Simulation summary

The (010) surface of Y2CrMnO6 (P21/c) (11.3 Å film) was studied in HSE06 hybrid DFT (remark: not the ground state), where its net magnetic moment μ equals 0.70 Bohr magnetons per atom. A (010)-oriented surface of Cu2GeS3 (copper germanium sulfide) (Imm2) (22.1-Å-thick slab) was studied in SG4 (remark: doubtful: it includes the strain energy of another functional's geometry), where its surface formation energy equals 0.31 J/m2. A Co dopant on an Al site in chalcopyrite silver aluminum selenide (I-42d) (on 1 of 8 sublattice sites) was studied in DFT (PBEsol) (remark: doubtful: the moment doesn't fit the electron count, so bands are partly filled on this k-mesh), where its calculated widest DOS gap near the Fermi level EF equals 0.376 eV and its calculated energy separation between the highest filled and lowest empty states equals 0.000 eV. When undoped AgAlSe2 (I-42d) is measured, the band gap is 2.7 eV (powder, diffuse reflectance). Within PET-MAD-S 1.6 (machine-learned potential), Cd2AgInS4 (Cm) is found to have a G_VRH of 12.84 GPa, an aggregate Young's modulus Y (VRH) of 35.75 GPa, a νH of 0.392, a longitudinal acoustic velocity (polycrystalline average) of 3.886 km s⁻¹, a polycrystalline transverse sound velocity of 1.640 km s⁻¹ and a θD^el of 188.7 K. Within rVV10, LuSbI6 (C2) is found to have a ΔEf of -1.21 eV per atom. CaY2HfP4 (P2/m) was studied in r2SCAN meta-GGA, where its V/N equals 21.7 Å³ per atom. ordered Mg0.25Zn0.5Hg0.25Se0.25Te0.75 (Pm) was studied in WC, where its calculated energy band gap equals 0.61 eV. Within MS-B86bl, a neutral vacant Al site (13-fold site) in Co3CuAl4 (P4/mmm) (simulation box of 32 atoms) is found to have a density of states within about 0.4 eV of the Fermi energy of 0.358 states/eV per atom. A Co dopant on a Pd site (4-fold site) in Pd2Si (palladium silicide) (P31m) (on 1 of 18 sublattice sites) was studied in r2SCAN+rVV10, where its substitution energy E_sub equals 0.94 eV. Within DFT (PBEsol), a neutral Ga vacancy (site 4 of 7) in Ga7N2P2As3 (P1) (28-atom cell, from the pure elements) (remark: doubtful) is found to have an E_f of 2.79 eV. A (110)-oriented surface of beta-RbCuC2 (9.5-Å-thick slab) was studied in DFT (PBEsol), where its electron affinity equals 2.75 eV. Within LAK, Li2CaI4 (C2/m) (remark: doubtful: it includes the strain energy of another functional's geometry) is found to have a ΔEf of -1.69 eV per atom.